Simulation summary

Co3Zn in R-3m, (11-20) surface, 5.0 Å film / r2SCAN / electronic density of states near the Fermi level (within about 0.2 eV): 0.580 states/eV per atom / degree of spin polarisation around E_F: -52.96 % / largest on-site spin moment: 2.050 μ_B
MoSi2-type Au₂Al, point defect Cr_Al, 1 of 9 replaced / r2SCAN / electronic density of states near the Fermi level (within about 0.4 eV): 0.265 states/eV per atom / degree of spin polarisation around E_F: 14.13 % / net spin magnetisation per cell: 3.502 μ_B / largest on-site spin moment: 3.655 μ_B
Hf₄C₂SiGe (112̄0) surface in #187, 4.9 Å slab / PBEsol / electronic density of states near the Fermi level (within about 0.2 eV): 0.723 states/eV per atom
SnBiSbTe₄, ultrathin sheet / r2SCAN / ionization potential: 5.09 eV
NbWTi₄Si₂C₈ in #6 / r2SCAN / electronic density of states near the Fermi level (within about 0.4 eV): 0.297 states/eV per atom
zinc diarsenide (ZnAs₂) in #14 / PET-MAD-S 1.6+D3(BJ) (machine-learned potential) / V/N: 22.7 Å³ per atom [experiment: volume 23.29 Å³/atom (diffraction)]
Pd13Pt2Au18 in P1, close pair / GAM (remark: doubtful: it includes the strain energy of another functional's geometry) / pair interaction energy E_int (negative values indicate attraction): 0.009 eV
ZrPd5As in P4/mmm, neutral As-on-Pd antisite (11-fold site), 28-atom cell, from the pure elements / optB88-vdW (remark: doubtful: it includes the strain energy of another functional's geometry) / ΔE_f: 1.86 eV
LaAlGe₂ in #63 / r2SCAN / lattice parameter a: 4.557 Å / lattice constant b: 16.36 Å / lattice parameter c: 4.842 Å / crystal density: 5.725 g cm⁻³ / average nearest-neighbour interatomic distance: 2.678 Å / separation of the closest pair of atoms: 2.492 Å
ordered W₀.₅Mo₀.₅Te₂ in #187 / LDA / computed widest gap in the density of states around E_F: 0.785 eV / computed occupied-unoccupied gap: 0.785 eV
Mg₄Ag₅Bi (110) surface in #123, 9.5 Å slab / r²SCAN+D4+SOC / electronic density of states near the Fermi level (within about 0.2 eV): 0.301 states/eV per atom
Zr3Cr2N5 in C2/m, (100) surface, 8.8 Å film / HSE12s / computed energy gap: 0.00 eV
PdNiGe in P-62m / r²SCAN+rVV10 / electronic density of states near the Fermi level (within about 0.2 eV): 0.280 states/eV per atom
La₂Ni₂Zn in #71, neutral point defect V_Zn, 30-atom supercell, elemental reference states / HSE06 (remark: doubtful: it includes the strain energy of another functional's geometry) / ΔE_f: 1.70 eV
La₂Lu₂Te₂SeS in #10 / r2SCAN / V/N: 27.5 Å³ per atom
Mn6Co5Ni in Immm, (001) surface, 12.0 Å film / r²SCAN+rVV10 / total magnetic moment per atom: 2.38 Bohr magnetons per atom